Simulation summary

We ran HSE on BaAl2O(BO3)2 in No. 11 and found that its calculated bandgap is 6.23 eV. In the lab, BaAl2O(BO3)2 (R32) shows an optical gap of 6.19 eV.